Task: estimate the MACE-MPA-0 (machine-learned potential) result for W3Nb in #123.
Answer: mean atomic volume 16.5 A^3/atom

Task: estimate the PBEsol result for Pb3SSeTe in P3m1.
Answer: mean atomic volume 37.4 A^3/atom

Task: estimate the r2SCAN result for Mo9VTi2 in #71.
Answer: mean atomic volume 15.4 A^3/atom

Q: What does PBEsol give for lanthanum niobate (LaNbO4) in #13?
A: The bulk modulus K is 147 GPa.
Experimentally, LaNbO4 (C2/c) has a bulk modulus of 111 GPa (high-pressure study to 3.3 GPa).

Task: estimate the r2SCAN result for yttrium orthoaluminate (YAlO3) in #156 (-3% biaxial strain in the (0001) plane, other dimensions held).
Answer: mean NN distance 1.934 Å, min. Al–1NN distance 1.763 Å and longest Al–X distance (X = first-shell neighbor) 1.867 Å

Task: estimate the PBEsol result for AlGa3Mg2O8 in #160 (-2.25% biaxial strain in the (0001) plane).
Answer: mean atomic volume 9.8 A^3/atom

Q: What does r2SCAN+rVV10 give for SnAs2S2Te2 in #160?
A: The D_calc is 5.585 g/cm^3, the mean NN distance is 2.755 Å, the a-axis length is 3.957 Å, the cell parameter along the c axis is 38.67 Å and the ⟨dNN⟩ (As site, 6-fold coordination) is 2.725 Å.

Q: What does r2SCAN give for Zn2AsBr in #122?
A: The mean electronic dielectric constant ε∞ is 6.338 and the n∞ (orientational average) is 2.518.

Q: What does MS-B86bl give for SnZn2Cs4Si in #38?
A: The electron band mass is 0.51 mₑ.

Task: estimate the PBEsol result for Pt2HfMg in #225.
Answer: heat of formation -0.99 eV/atom

Task: estimate the mTASK result for KHSe in #160.
Answer: harmonic mean of the directional hole effective masses 1.434 mₑ

Q: What does PBEsol give for Zn6S3Te2Se in #5?
A: The electron band mass is 0.13 mₑ.